| Compound | Space group | Case | experiment | Functional | Remark | Formation energy [eV/atom] |
|---|---|---|---|---|---|---|
| NaPuWMoO8 | I-4 | - | - | r2SCAN | - | -2.60 |
| BaAlCr2O8 | P1 | - | - | r2SCAN+U | - | -2.40 |
| CsHgN | C2/m | - | - | r2SCAN+rVV10 | - | -0.23 |
| La3AlO | Cmcm | - | - | r2SCAN+rVV10 | - | -1.39 |
| spinel FeV2O4 | - | - | - | r2SCAN0 | - | -2.79 |
| Y4Pd2O | I4/mmm | - | - | r2SCAN | - | -1.36 |
| half-Heusler TiNiSn | - | - | - | r2SCAN0 | - | -0.55 |
| zinc-blende GaSb | F-43m | - | formation enthalpy = -41.9 kJ/mol | MS2 | - | -0.12 |
| Rb2CaPd3F12 | P-1 | - | - | r2SCAN | - | -2.31 |
| Mg2ScI6 | P-1 | - | - | r2SCAN+rVV10 | - | -1.23 |
| TiFe | Pm-3m | - | formation enthalpy = -45 kJ/mol (at 298 K, by solution calorimetry) | r2SCANh | - | -0.14 |
| Ge0.875Rh0.125Se | Pnma | random alloy | - | r2SCAN+rVV10 | The cell didn't keep the structure that is given, since its layers have bonded to each other (one Rh-Se contact between them has closed from 3.13 to 2.43 Å), so its values are those of a distorted form | -0.18 |